## monoclinic Si (P2₁/m), pressure: 2 GPa
GGA-PBEsol results
remark: without LO-TO splitting
highest phonon wavenumber at q = 0 (without LO–TO splitting): 554 1/cm
experiment: Si (diamond cubic, Fd-3m) at ambient pressure: highest zone-centre phonon 520 cm⁻¹ (single crystal, micro-Raman)

## trigonal CaCoPtO₆ (P312), keeping the CaIrPtO₆ lattice
GGA-PBEsol results
remark: without LO-TO splitting
highest phonon wavenumber at q = 0 (without LO–TO splitting): 620 1/cm

## rhombohedral HgHfBr₆ (R3̄)
GGA-PBEsol results
remark: without LO-TO splitting
highest phonon wavenumber at q = 0 (without LO–TO splitting): 204 1/cm

## cubic HfRu₃B (Pm3̄m)
SevenNet-l3i5 (machine-learned potential) results
remark: without LO-TO splitting
highest phonon wavenumber at q = 0 (without LO–TO splitting): 590 1/cm

## rhombohedral In₃Ga₂As₂Bi₃ (R3m)
GGA-PBEsol results
remark: without LO-TO splitting
highest phonon wavenumber at q = 0 (without LO–TO splitting): 226 1/cm

## monoclinic SnGeSTe (Cm)
r²SCAN results
remark: without LO-TO splitting
highest phonon wavenumber at q = 0 (without LO–TO splitting): 258 1/cm

## tetragonal Hf₃Ru₂Pd (P4/mmm)
SevenNet-l3i5 (machine-learned potential) results
remark: without LO-TO splitting
highest phonon wavenumber at q = 0 (without LO–TO splitting): 153 1/cm

## triclinic LiS₈ (P1̄)
optB88-vdW results
remark: without LO-TO splitting
highest phonon wavenumber at q = 0 (without LO–TO splitting): 651 1/cm

## trigonal BaSrSeSO₈ (P3m1), -1% (101̄0) biaxial strain
GGA-PBEsol results
remark: without LO-TO splitting
highest phonon wavenumber at q = 0 (without LO–TO splitting): 1140 1/cm

## hexagonal CuSnAs (P6₃mc)
HSE results
remark: without LO-TO splitting
highest phonon wavenumber at q = 0 (without LO–TO splitting): 220 1/cm

## AgP2 (P21/c), -1% biaxial strain in the (100) plane
r²SCAN results
remark: without LO-TO splitting
highest phonon wavenumber at q = 0 (without LO–TO splitting): 479 1/cm

## CrNiF6 (R-3)
r²SCAN results
remark: without LO-TO splitting
highest phonon wavenumber at q = 0 (without LO–TO splitting): 579 1/cm

## Be3ZnSe4 (P-43m), at 2.5 GPa
optB88-vdW results
remark: without LO-TO splitting
highest phonon wavenumber at q = 0 (without LO–TO splitting): 556 1/cm

## rhombohedral La₂CoSn (R3m), +1.6% (112̄0) biaxial strain
r²SCAN results
remark: without LO-TO splitting
highest phonon wavenumber at q = 0 (without LO–TO splitting): 182 1/cm

## rhombohedral CaMnF₆ (R3̄), ε_[0001] = -4.5%, uniaxial
HSE results
remark: without LO-TO splitting
highest phonon wavenumber at q = 0 (without LO–TO splitting): 658 1/cm

## Sr2Mg2HfScPt4 (C222)
GGA-PBEsol results
remark: without LO-TO splitting
highest phonon wavenumber at q = 0 (without LO–TO splitting): 311 1/cm

## RuNiCuAl3 (P4mm)
GGA-PBEsol results
remark: without LO-TO splitting
highest phonon wavenumber at q = 0 (without LO–TO splitting): 362 1/cm

## CuMg3Zn2 (Amm2), on the lattice of AgMg3Zn2
r²SCAN results
remark: without LO-TO splitting
highest phonon wavenumber at q = 0 (without LO–TO splitting): 307 1/cm

## Sb4GaNAs4 (I-4), on the lattice of In4GaNAs4
PET-OMAD-S (machine-learned potential) results
remark: without LO-TO splitting
highest phonon wavenumber at q = 0 (without LO–TO splitting): 344 1/cm

## cubic ZrPtPdMg (F4̄3m)
HSE03 results
remark: without LO-TO splitting
highest phonon wavenumber at q = 0 (without LO–TO splitting): 266 1/cm

## tetragonal Cs₃RbTe₂ (P4̄m2)
vdW-DF3-opt1 results
remark: without LO-TO splitting
highest phonon wavenumber at q = 0 (without LO–TO splitting): 85 1/cm

## spinel Ge₃N₄
PET-OMAD-S (machine-learned potential) results
remark: without LO-TO splitting
highest phonon wavenumber at q = 0 (without LO–TO splitting): 819 1/cm
experiment: highest zone-centre phonon 856 cm⁻¹ (powder, Raman spectroscopy)

## trigonal ScZr₂N₃ (P3̄m1)
HSE results
remark: without LO-TO splitting
highest phonon wavenumber at q = 0 (without LO–TO splitting): 551 1/cm

## rock-salt GaTe (Fm-3m), +2.25% biaxial strain in the (001) plane
optPBE-vdW results
remark: without LO-TO splitting
highest phonon wavenumber at q = 0 (without LO–TO splitting): 98 1/cm
experiment: unstrained GaTe (monoclinic, C2/m): highest zone-centre phonon 283.8 cm⁻¹ (angle-resolved polarized Raman)

## cubic Ba₂OsInO₆ (Fm3̄m)
HSE results
remark: not the ground state; without LO-TO splitting
highest phonon wavenumber at q = 0 (without LO–TO splitting): 815 1/cm

## tetragonal GaAlP₂ (P4̄m2), -0.8% (110) biaxial strain
GGA-PBEsol results
remark: without LO-TO splitting
highest phonon wavenumber at q = 0 (without LO–TO splitting): 454 1/cm

## tetragonal Fr₂MnI₂Cl₄ (I4/mmm), +0.5% (001) biaxial strain
r²SCAN results
remark: without LO-TO splitting
highest phonon wavenumber at q = 0 (without LO–TO splitting): 341 1/cm

## rhombohedral NaMnCl₃ (R3̄)
HISS results
remark: without LO-TO splitting
highest phonon wavenumber at q = 0 (without LO–TO splitting): 241 1/cm

## Sc2Fe3Ir (R-3m)
r²SCAN results
remark: doubtful; without LO-TO splitting
highest phonon wavenumber at q = 0 (without LO–TO splitting): 332 1/cm

## trigonal ScPd₂ZnGa₂ (P3̄m1)
PET-OMat-S (machine-learned potential) results
remark: without LO-TO splitting
highest phonon wavenumber at q = 0 (without LO–TO splitting): 232 1/cm

## orthorhombic Hg₂ZnSeTe₂ (Imm2), pressure: 3 GPa
Stillinger-Weber (force field) results
remark: without LO-TO splitting
highest phonon wavenumber at q = 0 (without LO–TO splitting): 309 1/cm

## VNi6Bi (P4/mmm), -3% biaxial strain in the (001) plane
GGA-PBEsol results
remark: without LO-TO splitting
highest phonon wavenumber at q = 0 (without LO–TO splitting): 296 1/cm